First-principles data

| Compound | Symmetry | Case | Method | Remark | Result | experimental value |
|---|---|---|---|---|---|---|
| CHf2Si | R-3m | at 8 GPa | MACE-MPA-0 (machine-learned potential) | - | mean atomic volume 14.9 Å³ per atom | - |
| κ-Hf9SW4 | - | +2% biaxial strain in the (0001) plane, other dimensions held | PBEsol | doubtful | energy difference ΔE with respect to the unstrained lattice 14.52 meV/atom | - |
| BaO2Sr | R-3m | -1.5% biaxial strain in the (0001) plane | WC | - | average electron effective mass 0.52 m_0 | - |
| Ge2MgO6Zn | R3 | +1.5% biaxial strain in the (0001) plane | rigid-ion Morse (force field) | - | mean atomic volume 10.0 Å³ per atom | - |
| Al3C5Zr3 | P63/mmc | +3% uniaxial strain along [0001] | r2SCAN | - | mean atomic volume 12.4 Å³ per atom | - |
| HgPbSeTe | R3m | - | rSCAN | - | mean atomic volume 29.6 Å³ per atom | - |
| GaAlN2 | R3m | R3m order with 50% unlike pairs | PBEsol0 | - | calculated band gap 4.68 eV | - |
| ZrSnSe4 | I-4 | - | SevenNet-0 (machine-learned potential) | - | lowest optical phonon frequency at Γ (imaginary shown as negative) 35.29 cm^-1 | - |
| Ge2N4Sn | Pm | - | PBEsol | - | calculated direct band gap 1.107 eV | - |
| AgGeMnPt | F-43m | - | PET-OMat-S (machine-learned potential) | - | stiffness matrix element C11 104.0 GPa; stiffness matrix element C12 110.9 GPa; stiffness matrix element C44 44.14 GPa | - |
| PtSe2Te2Zr | - | ultrathin sheet | SCAN | doubtful | ionization potential (IP) 4.96 eV | - |
| Cu2ZnSnS4 | I-4 | -2.25% uniaxial strain along [001], other dimensions held | SevenNet-0 (machine-learned potential) | - | energy difference ΔE with respect to the unstrained lattice 2.779 meV/atom; σ (uniaxial, tension positive) -1.955 GPa | - |
| GaAlS3 | R-3c | - | PBEsol | - | formation energy from the elements -0.77 eV/atom | - |
| corundum-type Ga2O3 | - | - | LDA | - | calculated direct band gap 3.273 eV | smallest direct gap 5.32 eV (corundum) |
| Ag2Ge2Sr | I4/mmm | - | SevenNet-l3i5 (machine-learned potential) | - | mean atomic volume 22.2 Å³ per atom | volume 21.49 Å³/atom (diffraction) |
| Sn4S7Se | R3m | +3.6% biaxial strain in the (0001) plane, other dimensions held | PW91 | doubtful | hole effective mass (harmonic mean over directions) 0.870 m_0 | - |
| GeMgO6Ti2 | R3 | - | PBEsol | - | length of lattice vector a 5.146 Å; cell length c 14.22 Å; crystallographic density Dx 4.409 g/cm³; average nearest-neighbor distance ⟨dNN⟩ 1.933 Å; minimum first-shell coordination distance d_min of O 1.868 Å; longest O–neighbour distance in the first coordination sphere 2.305 Å | - |
| Sr2CdAlBi4 | I-4m2 | -4.5% biaxial strain in the (001) plane | PBE | - | density of states within about 0.2 eV of the Fermi energy 0.364 states/eV per atom; energy difference ΔE with respect to the unstrained lattice 32.42 meV/atom; direction-averaged in-plane stress σip (positive for tension) -3.457 GPa | - |
| BiNbO6Sr2 | Pmm2 | - | SevenNet-l3i5 (machine-learned potential) | - | formation energy from the elements -2.33 eV/atom | - |
| KLiNb2O6 | R3 | on the lattice of LiAgNb2O6 | WC | doubtful | hole effective mass (harmonic mean over directions) 5.518 m_0 | - |
| MoNiO6Sr2 | Fm-3m | - | RPBE | doubtful: it includes the strain energy of another functional's geometry | formation energy from the elements -2.15 eV/atom | MoNiO6Sr2 (I4/m): formation enthalpy -2418 kJ/mol, or -2.506 eV/atom (powder, 298.15 K, drop solution calorimetry) |
| In2SSe | P-6m2 | +1.6% biaxial strain in the (0001) plane, other dimensions held | HSE06@PBE | - | calculated direct band gap 0.945 eV | - |
| FeSb2Sc3Y3 | Amm2 | -1% uniaxial strain along [010] | BLYP | - | density of states within about 0.2 eV of the Fermi energy 1.087 states/eV per atom | - |
| GeMg4Si | P4/mmm | +1.5% uniaxial strain along [100] | PBE | - | cell length c 6.366 Å; crystallographic density Dx 2.499 g/cm³; average nearest-neighbor distance ⟨dNN⟩ 2.761 Å; minimum first-shell coordination distance d_min of Ge 2.765 Å; longest Ge–neighbour distance in the first coordination sphere 2.793 Å; average lateral strain -0.245 % | - |